DFT results

According to PBE, β-Ti has an atomic volume of 17.2 Å3/atom. Measurements on it find a volume of 17.68 Å³/atom (298 K, diffraction).
At the LDA level, a neutral oxygen vacancy (V_O) (site 2 of 4) in SnSiO4 in Pc, monoclinic (24-atom cell, chemical potentials of the pure elements) (remark: doubtful: it includes the strain energy of another functional's geometry) shows an energy of formation of 5.21 eV.
At the GFN1-xTB (tight binding) level, W2NbS4Se2 in Cm, monoclinic shows a N(E) within ~0.4 eV of EF of 0.428 states/eV per atom.
At the PBEsol level, Ag3NbS4 in P-43m, cubic shows an incompressibility of 30 GPa.
At the PBE level, a (100) slab of GeTiO4 in Cmmm, orthorhombic (13.0-Å-thick slab) shows an E_vac − E_CBM of 5.98 eV.
At the PBE level, a (0001) slab of D019 Mg3Sn (7.8-Å-thick slab) (remark: doubtful) shows a N(E) within ~0.2 eV of EF of 0.568 states/eV per atom.
According to HSE06, the (11-20) surface of rhombohedral Al4C3 in R-3m (8.4 Å film) has a calculated minimum direct band gap of 1.893 eV.
According to PBEsol, a neutral Fe vacancy in InFeO3 in P63/mmc (30-atom cell, from the pure elements) has an energy of formation of 2.00 eV.
According to PBE, a (0001) slab of corundum-type Ga2O3 (11.2-Å-thick slab) (remark: doubtful: it includes the strain energy of another functional's geometry) has a γ_surf of 1.57 J m⁻².
According to PBEsol, a (11-20) slab of ZnSiN2 in R3m, rhombohedral (9.2-Å-thick slab) has an ionization potential (IP) of 5.45 eV.
At the RPBE level, a neutral silicon vacancy (V_Si) (site 1 of 2) in HfSnSi2O8 in I-4m2, tetragonal (36-atom cell, chemical potentials of the pure elements) (remark: doubtful: it includes the strain energy of another functional's geometry) shows an energy of formation of 13.75 eV.
According to vdW-DF-C09, In4Te2SeS in P3m1 has a calculated occupied-unoccupied gap of 0.196 eV.
At the MACE-MPA-0 (machine-learned potential) level, Cd substituting for Al (next to 4 As) in Ga2Al2SbAs3 in C2 (1 in 12) shows a substitutional energy of 0.56 eV.
At the PBEsol level, a (10-10) slab of Cr2GaC MAX phase (12.3-Å-thick slab) shows an avg. NN distance rNN of 2.095 Å, a geometric slab thickness excluding atomic radii of 11.43 Å and a shortest interatomic distance of 1.918 Å.
At the HSE06 level, the (11-20) surface of Na3I2Br in P-6m2 (8.6 Å film) shows a calculated bandgap of 4.64 eV.
At the PET-MAD-S 1.6 (machine-learned potential) level, a neutral tin vacancy (V_Sn) in SnGe3S2Se2 in Pm, monoclinic (32-atom cell, chemical potentials of the pure elements) (remark: doubtful: it includes the strain energy of another functional's geometry) shows an energy of formation of 1.80 eV.
According to PBEsol, a neutral strontium vacancy (V_Sr) in tausonite (SrTiO3) (35-atom cell, chemical potentials of the pure elements) has an energy of formation of 8.81 eV.
At the HSE06@PBE level, a (001) slab of GeSiO4 in P21, monoclinic (7.0-Å-thick slab) shows a calculated minimum direct band gap of 4.897 eV.
At the r2SCAN level, Ba2PbTiO6 in P4mm, tetragonal shows a calculated largest energy gap near the Fermi level of 1.442 eV and a calculated occupied-unoccupied gap of 1.442 eV.
At the PBE+D3(BJ) level, a 2D sheet of ScSb3Se2Te4 in Pm, monoclinic (2-layer slab) shows an avg. NN distance rNN of 2.832 Å, a height difference Δz between the highest and lowest atoms of 16.93 Å and a mean interlayer distance of 9.895 Å.
At the LDA level, a (101) slab of W2B in I4/mcm, tetragonal (3.6-Å-thick slab) shows a N(E) within ~0.2 eV of EF of 0.700 states/eV per atom.
According to PBEsol, a tin atom occupying a zirconium lattice site (Sn_Zr) (site 1 of 2) in HfNbZr2Ti2N6 in Pm, monoclinic (on 1 of 4 sublattice sites) has a substitutional energy of 6.33 eV.
At the vdW-DF2 level, the (11-20) surface of Ti2PBr in P-6m2 (6.7 Å film) (remark: doubtful: it includes the strain energy of another functional's geometry) shows a γ_surf of 0.93 J m⁻².
At the SevenNet-0 (machine-learned potential) level, a neutral W vacancy in WMo2C3 in P-6m2 (24-atom cell, from the pure elements) shows an energy of formation of 3.54 eV.
At the PBE level, a (100) slab of MgHg2Zn3O6 in C2, monoclinic (15.2-Å-thick slab) (remark: doubtful: it includes the strain energy of another functional's geometry) shows a γ_surf of 0.60 J m⁻².
According to revPBE, a (100) slab of LaIrGe3 in I4mm, tetragonal (8.9-Å-thick slab) (remark: doubtful: it includes the strain energy of another functional's geometry) has a γ_surf of 0.87 J m⁻².
According to PBEsol, neutral antisite silicon on the germanium sublattice (Si_Ge) in GeSi2O6 in C2, monoclinic (supercell of 36 atoms) has a calculated largest energy gap near the Fermi level of 4.672 eV and a calculated occupied-unoccupied gap of 4.672 eV.
According to PBE+D3(BJ), W2S3Se in Pm has a calculated bandgap of 0.90 eV.
At the LDA level, a 2D sheet of W2SSe3 in C2/m, monoclinic (2-layer slab) shows an E_vac − E_CBM of 4.24 eV.
According to HSE06@PBE, a sheet of Ga2TeSe in P63mc (1 layer) (remark: doubtful) has an E_vac − E_CBM of 3.50 eV.
At the PBE level, a neutral sulfur vacancy (V_S) (next to 2 Cd and 2 Mg) in MgCd5S3Te3 in Pm, monoclinic (supercell of 24 atoms) shows a mean radial displacement of the defect's first coordination shell (positive outward) of -0.070 Å and a greatest distance moved by any host atom of 0.755 Å.
According to PET-OMAD-S (machine-learned potential), Al5AsSb4 in Cm, monoclinic has a Voigt–Reuss–Hill shear modulus of 29.91 GPa, an aggregate Young's modulus Y (VRH) of 75.74 GPa, a largest normal-mode wavenumber at the simulation cell's Brillouin-zone center of 332.1 cm⁻¹, a Poisson's ratio νH in the Hill approximation of 0.266, a hardness (Vickers, empirical estimate) of 4.516 GPa and a vL (polycrystal) of 4.746 km/s.